Simulation summary

* tetra-auricupride (AuCu), +1% uniaxial deformation along [110]: TPSS volume 14.5 Å³/atom; vs experiment: unstrained AuCu (P4/mmm): volume = 14.39 Å³/atom (diffraction)
* MgCdSnS3 (P3m1), +1% biaxial strain in the (11-20) plane: DFT-HSE06 lattice constant a 3.902 Å, lattice constant c 9.700 Å, density 4.608 g/cm³, mean distance to the nearest neighbour 2.715 Å, shortest distance from Mg to its first shell of neighbours 2.643 Å, longest distance from Mg to its first shell of neighbours 2.704 Å
* ilmenite-type NiTiO3, -1.5% strain along the [0001] axis, no transverse cell relaxation: DFT-HSE06 (remark: not the ground state) largest spin moment on one atom 1.734 μB, energy relative to the unstrained cell 2.100 meV/atom, uniaxial stress, positive in tension -4.505 GPa; vs experiment: unstrained NiTiO3 (ilmenite, R-3): ordered moment = 2.25 μB (for Ni)
* Ti6PdIn (Pm-3): DFT-HSE06 lowest optical phonon at the zone centre (negative if imaginary) 125.7 cm⁻¹
* PbTa2O6 (P4/mmm): DFT-HSE06 calculated band gap 3.35 eV
* BaGe2O5 (P-1): DFT-r2SCAN static dielectric constant 15.2
* Sr2TeBr2 (R-3m), +0.75% uniaxial deformation along [0001]: HSE06+BSE binding energy of the lowest direct exciton 0.449 eV, energy of the lowest bright exciton 3.488 eV, refractive index at 589 nm with excitons 2.207
* NbCuNi6 (Cmmm), -3% biaxial strain in the (001) plane: DFT-HSE06 density of states within about 0.2 eV of the Fermi level 0.373 states/eV per atom, energy relative to the unstrained cell 21.49 meV/atom, mean in-plane stress, positive in tension -9.841 GPa
* Pd4Sn (P2/m): SCAN+rVV10 density of states within about 0.4 eV of the Fermi level 0.499 states/eV per atom
* NbRuMo4 (Cmm2): optB88-vdW density of states within about 0.2 eV of the Fermi level 1.023 states/eV per atom
* CsYSe2 (P-3m1): PET-OMAD-S+D3(BJ) (machine-learned potential) formation energy -1.76 eV/atom
* Mn2RhB2 (Cmmm), shear strain of +4.5% between the [010] and [001] directions: HSE12s calculated band gap 0.00 eV